## Hg2Zn2S3Se (P3m1)
DFT (PBEsol) results
formation energy from the elements: -0.4 eV per atom

## ordered Al$_{0.25}$Ga$_{0.75}$N (P3m1)
DFT (r2SCAN) results
atomic volume: 11 Å³ per atom

## SrCd$_2$P$_2$ (P$\bar{3}$m1)
DFT-LDA results
theoretical E$_g$: 0.5 eV
experimental value: band gap 1.29 eV (a direct gap, at 298 K, by photoluminescence, on a powder)

## tetradymite-type Sb$_2$SeTe$_2$
rev-vdW-DF2 results
remark: without LO-TO splitting
highest-frequency Γ mode without LO–TO splitting: 173 cm⁻¹
experimental value: highest zone-centre phonon 168 cm⁻¹ (rhombohedral tetradymite-type, 300 K, polarised micro-Raman)

## ScPd$_3$ (Pm$\bar{3}$m), on the lattice of ScAl3
DFT (PBEsol) results
DOS within ~0.2 eV of E$_F$: 0.668 states/eV per atom
mean Fermi velocity ⟨v$_F$⟩: 3.574 10⁵ m/s
Voigt–Reuss–Hill shear modulus: 49.43 GPa
Young's modulus E in the Hill approximation: 127.5 GPa
elastic stiffness constant C$_{11}$: 145.4 GPa
elastic stiffness constant C$_{12}$: 78.54 GPa

## Ti$_2$CrN$_3$ (P$\bar{3}$m1), on the lattice of Ti2MoN3
DFT (r2SCAN) results
magnetic moment per atom: 0.4 μ_B/atom

## HfNb3Si4 (Pmmm), at 16 GPa
LDA (VWN) results
DOS within ~0.2 eV of E$_F$: 0.472 states/eV per atom

## Cs$_4$V$_2$O$_7$ (P6$_3$/mmc)
DFT (r2SCAN) results
theoretical E$_g$ sampled on the k-grid (possibly larger than the full-zone gap, set to 0 when less than 0.1 eV): 3.75 eV

## ordered AlP$_{0.25}$Sb$_{0.75}$ (Pmm2), +1% biaxial strain in the (001) plane
DFT (PBEsol) results
cell parameter a: 4.276 angstrom
lattice parameter b: 8.576 angstrom
cell length c: 5.905 angstrom
ρ: 3.866 g/cm3
average nearest-neighbor distance: 2.534 angstrom
smallest first-neighbour distance of antimony: 2.648 angstrom

## ordered Ge$_{0.25}$Si$_{0.75}$ (P3m1), -1.5% biaxial strain in the (0001) plane
GFN1-xTB (tight binding) results
lowest zone-center optical phonon frequency (negative if imaginary): 75.38 cm⁻¹

## c-BN
DFT (PBE) results
theoretical E$_g$: 4.5 eV
experimental value: band gap 6.5 eV (cubic)

## GaAl2As3 (P3m1), +1% biaxial strain in the (0001) plane
revPBE+D3(BJ) results
atomic volume: 23 Å³ per atom

## rhombohedral Sb (R-3m)
PBE+D3 results
remark: doubtful: the k-mesh, or the interpolation on it, may be too coarse
DOS within ~0.4 eV of E$_F$: 0.179 states/eV per atom

## BaCoP$_2$O$_7$ (P$\bar{1}$)
PBE+U results
formation energy from the elements: -2.8 eV per atom

## Hf$_2$WSiC$_4$ (P3m1), at 4 GPa
DFT (PBEsol) results
atomic volume: 13 Å³ per atom

## Li$_2$AlBZrO$_6$ (R3m)
MACE-MPA-0 (machine-learned potential) results
lowest zone-center optical phonon frequency (negative if imaginary): -213.6 cm⁻¹